revPBE gives defect chalcopyrite ZnGa2S4 (I-4) a computed widest gap in the density of states around E$_F$ of 2.663 eV and a computed gap between the highest occupied and lowest unoccupied levels of 2.663 eV.
HSE06 predicts that a neutral Se-on-S antisite (site 3 of 4) in Cd$_3$Hg$_2$S$_4$Se (Cm) (supercell of 30 atoms) has a computed widest gap in the density of states around E$_F$ of 0.916 eV and a computed gap between the highest occupied and lowest unoccupied levels of 0.916 eV.
r2SCANh predicts that a neutral O vacancy (6-fold site) in Ba3SrTa2O9 (P-3m1) (30-atom cell) has a computed widest gap in the density of states around E$_F$ of 2.950 eV and a computed gap between the highest occupied and lowest unoccupied levels of 1.002 eV.
LAK predicts that a neutral Cu interstitial in Zn4SnSiO8 (I-4) (28-atom cell) has a computed widest gap in the density of states around E$_F$ of 0.955 eV and a computed gap between the highest occupied and lowest unoccupied levels of 0.000 eV.
PBE0@PBE predicts that a N-on-O substitution (next to 1 Si) in O$_4$SiSn (Cmmm) (+0.8% (001) epitaxial strain ({001} in tetragonal indexing), dopant fraction 1/16) (remark: doubtful) has a computed widest gap in the density of states around E$_F$ of 3.102 eV.
HSEsol predicts that an In-on-Pb substitution (site 2 of 4) in Pb$_6$SSe$_5$ (P2/m) (8.33% In doping) has a computed widest gap in the density of states around E$_F$ of 0.267 eV and a computed gap between the highest occupied and lowest unoccupied levels of 0.000 eV.
HSEsol predicts that Ga$_3$InN$_4$ (P3m1) has a computed widest gap in the density of states around E$_F$ of 1.861 eV and a computed gap between the highest occupied and lowest unoccupied levels of 1.861 eV. In the lab, Ga3InN4 (alloy, P63mc) shows a band gap of 2.55 eV (film, 105 nm, 295 K, optical transmission).
HSEsol predicts that a Te-on-I substitution in antimony sulfoiodide (SbSI) (Pnma) (12.5% Te doping) has a computed widest gap in the density of states around E$_F$ of 0.966 eV, a computed gap between the highest occupied and lowest unoccupied levels of 0.556 eV, a net magnetic moment of the simulation cell (spin only) of 1 μ_B and a maximum atom-resolved spin moment of 0.440 μ_B. In the lab, undoped SbSI (paraelectric orthorhombic Pnma) shows a band gap of 1.89 eV (single crystal, 300 K, optical absorption spectroscopy).
r²SCAN gives a Ta-on-Nb substitution in rhombohedral potassium niobate (R3m) (1 in every 7 substituted) a computed widest gap in the density of states around E$_F$ of 2.673 eV and a computed gap between the highest occupied and lowest unoccupied levels of 2.673 eV.
RPBE gives AsCdIZn (R3m) a computed widest gap in the density of states around E$_F$ of 0.549 eV and a computed gap between the highest occupied and lowest unoccupied levels of 0.000 eV.
PW91 gives a neutral missing Cl atom in AgCl$_2$Li (R$\bar{3}$m) (supercell of 28 atoms) a computed widest gap in the density of states around E$_F$ of 2.253 eV and a computed gap between the highest occupied and lowest unoccupied levels of 0.000 eV.
r²SCAN gives a neutral missing As atom (site 6 of 6) in AlAs$_2$Ga (Cm) (supercell of 36 atoms) a computed widest gap in the density of states around E$_F$ of 0.640 eV and a computed gap between the highest occupied and lowest unoccupied levels of 0.000 eV.
HSE06@PBE predicts that Cl substituting for Br in rock-salt NaBr (Fm-3m) (1 in 16) has a computed widest gap in the density of states around E$_F$ of 5.181 eV and a computed gap between the highest occupied and lowest unoccupied levels of 5.181 eV. Measurements on undoped NaBr (Fm-3m) find a band gap of 7.4 eV.
LDA gives HfTiSi2O8 (Cmmm) a computed widest gap in the density of states around E$_F$ of 1.219 eV and a computed gap between the highest occupied and lowest unoccupied levels of 1.219 eV.
LDA gives a neutral missing Ga atom (site 8 of 8) in Ga$_2$SSe (P3m1) (supercell of 48 atoms) a computed widest gap in the density of states around E$_F$ of 0.223 eV and a computed gap between the highest occupied and lowest unoccupied levels of 0.000 eV.
HSE06@PBE gives a Cl-on-Br substitution in Ag$_2$BrI (R3m) (1 in every 7 substituted) a computed widest gap in the density of states around E$_F$ of 2.095 eV and a computed gap between the highest occupied and lowest unoccupied levels of 2.095 eV.
PBEsol0 predicts that an Ag-on-Hg substitution in AlHgInS$_2$Se$_2$ (C2) (1 in every 5 substituted) has a computed widest gap in the density of states around E$_F$ of 1.381 eV, a computed gap between the highest occupied and lowest unoccupied levels of 1.218 eV, a net magnetic moment of the simulation cell (spin only) of 1 μ_B and a maximum atom-resolved spin moment of 0.165 μ_B.
PBE+D3(BJ) predicts that S$_5$Se$_3$W$_4$ (Pm) has a computed widest gap in the density of states around E$_F$ of 0.850 eV and a computed gap between the highest occupied and lowest unoccupied levels of 0.850 eV.
LDA predicts that BaO$_9$Sr$_2$Ti$_3$ (P$\bar{3}$m1) has a computed widest gap in the density of states around E$_F$ of 1.781 eV and a computed gap between the highest occupied and lowest unoccupied levels of 1.781 eV.
HSE06@PBE predicts that a C-on-N substitution (next to 1 Al, 1 Ga and 2 In) in Al$_3$Ga$_2$InN$_6$ (Cm) (1 in every 18 substituted) has a computed widest gap in the density of states around E$_F$ of 1.309 eV, a computed gap between the highest occupied and lowest unoccupied levels of 1.202 eV, a net magnetic moment of the simulation cell (spin only) of 1 μ_B and a maximum atom-resolved spin moment of 0.179 μ_B.
HSE06 predicts that a neutral Nb-on-Si antisite (site 1 of 2) in NbO$_8$ScSi$_2$ (I$\bar{4}$m2) (supercell of 36 atoms) has a computed widest gap in the density of states around E$_F$ of 3.616 eV, a computed gap between the highest occupied and lowest unoccupied levels of 0.124 eV, a net magnetic moment of the simulation cell (spin only) of 0.999 μ_B and a maximum atom-resolved spin moment of 0.423 μ_B.
PBEsol gives a neutral missing Mg atom (7-fold site) in trigonal magnesium antimonide (-1.5% biaxial strain in the (0001) plane, 45-atom supercell) a computed widest gap in the density of states around E$_F$ of 0.381 eV and a computed gap between the highest occupied and lowest unoccupied levels of 0.000 eV. Experimentally, undoped Mg3Sb2 (α, P-3m1) has a band gap of 0.82 eV (298 K).
HSE06@PBE gives magnesite (MgCO3) (R-3c) a computed widest gap in the density of states around E$_F$ of 7.092 eV and a computed gap between the highest occupied and lowest unoccupied levels of 7.092 eV.
HSE06 predicts that GaGeO$_7$ScSi (P1) has a computed widest gap in the density of states around E$_F$ of 5.826 eV and a computed gap between the highest occupied and lowest unoccupied levels of 5.826 eV.